Calculated properties

- monoclinic Ta2Ba3Se9 (space group P21/c): r2SCAN-L lattice constant a 7.416 Å, lattice constant b 12.541 Å, lattice constant c 17.717 Å, cell angle β 97.06 degrees [lab value: a = 7.358, b = 12.374, c = 17.593 Å (monoclinic Ba3TM2Se9 type, 273 K, single-crystal XRD, on the paper's own axes)]
- trigonal SrGe2: HSE06 hybrid DFT volume 25.5 Å³ per atom [lab value: volume 25.11 Å³/atom (diffraction)]
- P-phase NaNbO3 (space group Pbcm), on the r2SCAN structure: QSGW with the vertex calculated band gap 5.13 eV [lab value: band gap 3.4 eV (approximate typical value)]
- CsCl-type CsI: B3LYP calculated least direct gap 4.95 eV [lab value: band gap 6.2 eV]
- pyrochlore Ti2Y2O7: revPBE+D3 elastic constant C33 339 GPa, elastic constant C44 97.9 GPa, elastic constant C66 97.9 GPa [lab value: C44 97.2 GPa (at room temperature, by resonant ultrasound spectroscopy, on a single crystal)]
- GdFeO3 (space group Pnma): r2SCAN+D4 (remark: in its own antiferromagnetic order) net moment 0.00 μB per atom [lab value: saturation moment per atom 0.0098 μB (orthoferrite, in a saturating field, weak ferromagnetic moment of canted antiferromagnet)]
- alpha-MoMnO4 (space group C2/m): MS2 (remark: in its own antiferromagnetic order) net moment 0.00 μB per atom
- monoclinic Li3BO3 (space group P21/c): B3LYP energy of formation -2.52 eV per atom
- cubic Laves phase Co2Hf: BEEF-vdW, with its ensemble's spread energy of formation -0.33 eV per atom [lab value: formation enthalpy -118 kJ/mol (by direct synthesis calorimetry)]
- sinoite (Si2ON2): HSEsol isotropic shear modulus 101 GPa, isotropic Young's modulus 245 GPa, isotropic Poisson's ratio 0.210, elastic constant C11 332 GPa, elastic constant C12 86.7 GPa, elastic constant C13 56.1 GPa [lab value: shear modulus 100 GPa (ceramic, 99.6% dense), Young's modulus 216.5 GPa (polycrystal, 100% dense, ultrasonic pulse-echo overlap and resonance), Poisson's ratio 0.2 (ceramic, extrapolated to zero porosity, MgO additive, ultrasonic phase comparison)]
- orthorhombic SnSe (space group Pnma): DFT (PBEsol) (remark: of the electrons alone, at long wavelengths) refractive index 4.95, birefringence 0.726 [lab value: refractive index 3.9 (orthorhombic distorted rock salt, 300 K)]
- C15 V2Ta (space group Fd-3m): DFT-LDA spin moment of Ta 0.00 μB, spin moment of V 0.00 μB
- monoclinic InKSe2 (space group C2/c): B3LYP lattice constant a 11.788 Å, lattice constant b 11.811 Å, lattice constant c 15.969 Å, cell angle β 99.72 degrees
- L12 Pd3La: vdW-DF2 energy of formation -0.88 eV per atom
- 6H-B phase of NiBa3Sb2O9: PBE+U electronic permittivity 4.84
- tetragonal Ag5CsTe3 (space group P42/mnm): HSE06 hybrid DFT lattice constant a 14.886 Å, lattice constant c 4.645 Å [lab value: a = 14.672, c = 4.601 Å (diffraction)]